Simulation summary

| formula | space group | system | functional | remark | result | measured |
|---|---|---|---|---|---|---|
| rhombohedral cadmium nickel selenide CdNiSe2 | R3m | -0.8% isotropic strain within the (0001) plane | PBE | - | average volume per atom 23.8 Å³ per atom | - |
| PdZn | R-3m | - | MACE-MPA-0 (machine-learned potential) | - | E_f -0.45 eV atom⁻¹ | - |
| germanium selenide | - | free-standing 2D crystal, biaxial strain ε_∥ = +1% | PW91 | - | E_strain 1.407 meV atom⁻¹; mean in-plane stress (σ_xx + σ_yy)/2 (negative in compression) 0.410 N/m | - |
| monoclinic Lu4Ag2LiCuS8 | Cm | -2.25% isotropic strain within the (001) plane | PBEsol+D3(BJ) | - | m_h* (harmonic average over directions) 0.435 m_0 | - |
| hexagonal Ta4Ru2C3N3 | P-62m | - | PBE | doubtful | density of states within about 0.4 eV of the Fermi energy 0.548 states/eV per atom | - |
| ZnSnO2 | P4/nmm | - | MACE-MPA-0 (machine-learned potential) | doubtful: it includes the strain energy of another functional's geometry | E_f -1.30 eV atom⁻¹ | - |
| monoclinic Y2GeSiO7 | Cm | - | vdW-DF-cx | - | electron effective mass 0.48 m_0 | - |
| germanium diiodide | - | free-standing 2D crystal | PBE0@PBE | - | CBM depth below vacuum 3.26 eV | - |
| orthorhombic scandium lead niobium oxide ScPb2NbO6 | Pmm2 | - | PBE | doubtful | electron effective mass 0.92 m_0 | - |
| rhombohedral nickel lead sulfide Ni3Pb2S2 | R-3m | - | SevenNet-l3i5 (machine-learned potential) | - | average volume per atom 18.2 Å³ per atom | volume = 17.51 Å³/atom (diffraction) |
| CoNiCu2 | Pmm2 | +1.5% uniaxial strain along [001] | PET-OMat-S (machine-learned potential) | - | average volume per atom 11.4 Å³ per atom | - |
| K2BaGeO4 | I-4 | - | LAK | - | E_f -2.19 eV atom⁻¹ | - |
| monoclinic yttrium aluminum nitride YAl4N5 | C2/m | - | r2SCAN | - | average volume per atom 9.9 Å³ per atom | - |
| trigonal gallium indium antimonide Ga3InSb4 | P3m1 | - | PET-MAD-S 1.6 (machine-learned potential) | without LO-TO splitting | highest optical phonon frequency at Γ 217 cm⁻¹ | - |
| trigonal WSSe | P3m1 | - | PBE+D3(BJ) | - | average volume per atom 18.6 Å³ per atom | - |
| orthorhombic zirconium niobium nitride ZrNbN2 | Imma | - | WC | - | E_f -1.78 eV atom⁻¹ | - |
| tetragonal NbMoRu6 intermetallic | P4/mmm | +3% isotropic strain within the (001) plane | PET-OMat-S (machine-learned potential) | - | E_strain 26.31 meV atom⁻¹; direction-averaged in-plane stress σ_ip (positive for tension) 9.458 GPa | - |
| orthorhombic hafnium titanium germanide HfTiGe2 | Pmma | +1.5% isotropic strain within the (001) plane | LAK | - | density of states within about 0.2 eV of the Fermi energy 0.464 states/eV per atom | - |
| trigonal chromium vanadium antimonide CrVSb2 | P-3m1 | - | PBEsol | - | ρ_calc 7.386 g/cm^3; average nearest-neighbour interatomic distance 2.681 angstrom; a 3.888 angstrom; c 5.949 angstrom; mean Sb-site bond distance (CN = 6) 2.693 angstrom | - |
| tetragonal magnesium zinc selenide Mg5ZnSe6 | P4/mmm | - | HSEsol | - | theoretical band-gap energy 1.38 eV | - |
| cubic CoPt intermetallic | Pm-3m | - | PBE | - | E_f 0.10 eV atom⁻¹ | CoPt (P4/mmm): formation enthalpy = -25 kJ/mol, or -0.13 eV/atom (thermochemical compilation) |
| YInGa4Al2N8 | Pm | +1.2% uniaxial strain along [100] | PBE | - | m_h* (harmonic average over directions) 0.856 m_0 | - |
| LaTaN2O | Fmmm | - | r2SCAN | - | electron effective mass 0.38 m_0 | - |
| orthorhombic barium strontium lead oxide BaSrPb2O6 | Pmma | Pmma atomic arrangement with 33% mixed pairs | LDA | - | E_f -2.08 eV atom⁻¹ | - |
| In2GaAlO6 | R3 | +4.5% biaxial strain in the (10-10) plane, other dimensions held | PBE | - | theoretical band-gap energy 1.40 eV | - |
| tetragonal niobium phosphide | I41md | - | PBE | - | elastic stiffness c44 93.61 GPa; ν_VRH 0.272; longitudinal wave velocity of the polycrystalline aggregate 7.122 km/s; transverse acoustic velocity v_T in polycrystalline form 3.987 km/s; Θ_D (elastic) 523.5 K | C44 = 109 GPa (tetragonal non-centrosymmetric, single crystal, 77 K, ultrasound pulse-echo) |
| orthorhombic AuIn2Sn2 intermetallic | Aea2 | - | RPBE | - | theoretical band-gap energy 0.00 eV | - |
| tetragonal barium hafnium zirconium oxide Ba2HfZrO6 | P4/mmm | - | PBE | - | electron effective mass 0.51 m_0 | - |
| ZnGeHf2P4 | I-4 | - | PET-MAD-S 1.6 (machine-learned potential) | - | elastic stiffness c44 13.79 GPa | - |
| In4Ga2As3Sb3 | Amm2 | at 1.5 GPa | PBE+D4 | - | theoretical band-gap energy 0.00 eV | - |
| monoclinic indium monoselenide | - | - | GW (G₀W₀@PBE) | - | theoretical minimum direct energy gap 1.904 eV | InSe (layered): smallest direct gap = 1.42 eV (optical) |
| monoclinic tungsten titanium silicide WTiSi2 | Pm | - | PBE | - | density of states within about 0.4 eV of the Fermi energy 0.557 states/eV per atom | - |